Calculated properties

PtPb (P63/mmc)
functional: r2SCAN
average volume per atom: 22 Å³/atom
experiment: volume 21.49 Å³/atom (diffraction)

potassium platinum selenide (K₂Pt₃Se₄) (Fmmm, #69)
functional: HSE06
average volume per atom: 27 Å³/atom

ordered Mg₀.₇₅Zn₀.₂₅O (Pmmm, #47), at 4 gigapascals
functional: r2SCAN+rVV10
average volume per atom: 9 Å³/atom

In₂GaN₂As (P3m1, #156)
functional: MACE-MPA-0 (machine-learned potential)
average volume per atom: 18 Å³/atom

indium aluminum arsenide (In₅AlAs₆) (P3m1, #156), uniaxial strain ∥ [1-100]: -2.25%
functional: PET-MAD-S 1.6+D3(BJ) (machine-learned potential)
average volume per atom: 27 Å³/atom

VMnIn intermetallic (I4mm, #107)
functional: LDA
average volume per atom: 14 Å³/atom

ordered Cs₀.₅Rb₀.₅LiZnO₂ (C222, #21), uniaxial strain ∥ [001]: -1%
functional: MACE-MPA-0 (machine-learned potential)
average volume per atom: 15 Å³/atom

B1 CdSe, (110)-plane biaxial strain: +2.4%
functional: PET-MAD-S 1.6 (machine-learned potential)
average volume per atom: 24 Å³/atom
experiment: unstrained CdSe (P63mc): volume 28.05 Å³/atom (diffraction)

Rh₂Ni₂Mg₃In intermetallic (Fmmm, #69), (100)-plane biaxial strain: -1.5%
functional: r2SCAN+rVV10
average volume per atom: 14 Å³/atom

Sr₂MgAlIn₂ intermetallic (Cm, #8), uniaxial strain ∥ [010]: +0.75%
functional: MS-PBEl
average volume per atom: 30 Å³/atom

thallium tin zinc telluride (Tl₂SnZn₂Te₄) (C2/m, #12)
functional: HISS+SOC
average volume per atom: 32 Å³/atom

barium manganese iron phosphide (BaMnFeP₂) (I-4m2, #119)
functional: PBEsol
average volume per atom: 17 Å³/atom